Calculated properties

Formula; Space group; Functional; Result; measured
KTP-type RbTiO5P; -; rVV10; "cell length a 13.082 Å; b 6.571 Å; unit-cell edge length c 10.630 Å"; a = 12.995, b = 6.518, c = 10.582 Å (diffraction, on the paper's own axes)
rock-salt LaN; Fm-3m; PBE; cell length a 5.311 Å; a = 5.28 Å (rock-salt)
CaI2; P-3m1; PBE; "cell length a 4.543 Å; unit-cell edge length c 7.874 Å"; a = 4.48 Å (CdI2 type)
NdB4; P4/mbm; rVV10; "cell length a 7.255 Å; unit-cell edge length c 4.138 Å"; a = 7.219, c = 4.102 Å (tetragonal)
β-KBH4; -; HSEsol; "cell length a 4.638 Å; unit-cell edge length c 6.511 Å"; a = 4.684, c = 6.571 Å (diffraction)
GdN; Fm-3m; HSEsol; cell length a 4.939 Å; a = 4.988 Å (B1)
Ag2GeS3; Cmc2_1; r2SCAN+rVV10; "cell length a 11.679 Å; b 7.027 Å; unit-cell edge length c 6.415 Å"; a = 11.788, b = 7.075, c = 6.343 Å (300 K, synchrotron powder XRD, on the paper's own axes)
RbC8; Fddd; RPBE; "cell length a 4.995 Å; b 8.656 Å; unit-cell edge length c 23.788 Å"; a = 4.95, c = 22.78 Å (on the paper's own axes)